Within r2SCAN+U, V2O5 (vanadium pentoxide) (P212121, #19) is found to have a volume of 15 Å³/atom. Experimentally, V2O5 (Pmmn) has a volume of 12.91 Å³/atom (diffraction).
Sc2RuAl (Fm-3m) was studied in r2SCAN meta-GGA, where its volume equals 18 Å³/atom.
Within r2SCAN+rVV10, Ba2HfO4 (I4/mmm) is found to have a volume of 17 Å³/atom.
ZnTiTeO6 (P321, #150) was studied in r2SCAN meta-GGA, where its volume equals 11 Å³/atom.